O6 Sr2 Ta1 Ti1 (P4/mmm) (+3% uniaxial strain along [100], other dimensions held) was studied in MACE-MPA-0 (machine-learned potential), where its ΔE vs. the undeformed cell equals 10.80 meV atom⁻¹ and its uniaxial stress (tension positive) equals 8.452 GPa.
Within PBEsol, rock-salt NaCl (Fm-3m) (-1% uniaxial strain along [001]) is found to have a lowest optical phonon frequency at Γ (imaginary shown as negative) of 167.8 cm^-1.
Within WC, a sheet of GaAsP2 (+1.5% uniaxial strain along a shortest lattice vector, other dimensions held) is found to have a computed energy gap of 0.28 eV.
Ge1 S6 Sr1 Te1 (P3̄1m) was studied in PET-OMAD-S (machine-learned potential), where its ω_max(Γ) of the simulation cell equals 349.7 cm^-1 and its energy relative to the P312 ordering equals 60.73 meV atom⁻¹.
As1 Mg3 P1 (Pmm2) was studied in WC, where its formation enthalpy equals -0.57 eV atom⁻¹.
Within PET-OMat-S+D3(BJ) (machine-learned potential), half-Heusler HfPtGe is found to have a volume of 19.1 A^3/atom.
Within RPBE, Au2 Ge2 Te5 (P3̄m1) (remark: doubtful: it includes the strain energy of another functional's geometry) is found to have a formation enthalpy of 0.01 eV atom⁻¹.
ordered CrP₀.₅Sb₀.₅ (P6̄m2) (on the lattice of Cr2PAs) was studied in r²SCAN+rVV10, where its computed energy gap equals 0.00 eV.
manganese(II) sulfide (R3̄m) (+1.6% biaxial strain in the (0001) plane) was studied in PBE, where its net magnetic moment μ equals 0.00 μB/atom.
cubic gallium(III) phosphide (-1% biaxial strain in the (110) plane) was studied in PET-OMAD-S (machine-learned potential) (remark: without LO-TO splitting), where its highest phonon wavenumber at q = 0 (without LO–TO splitting) equals 356 cm^-1. Experiment gives unstrained GaP (F-43m) a highest zone-centre phonon of 366 cm⁻¹ (300 K, infrared reflectivity).
Hf5 In1 N6 (C2/m) was studied in MACE-MPA-0 (machine-learned potential), where its incompressibility equals 250 GPa.
elpasolite cesium lithium yttrium chloride (Fm3̄m) was studied in LDA, where its volume equals 26.0 A^3/atom. Measurements on it find a volume of 28.82 Å³/atom (diffraction).
Within r2SCAN, Co1 Ni2 Pd1 Si8 (Cm) (at 3 GPa) is found to have a computed energy gap of 0.00 eV.
Ag2 Cu4 Ga1 Sn1 (Amm2) was studied in PBEsol, where its volume equals 14.5 A^3/atom.
ordered Ta₀.₅Nb₀.₅C (P6̄m2) (+1.6% biaxial strain in the (0001) plane) was studied in PBE, where its lattice strain Δd/d_0 of the (0001) planes equals -0.515 %.
Ga4 Pb1 Si1 (R3m) was studied in PET-OMat-S (machine-learned potential), where its volume equals 22.4 A^3/atom.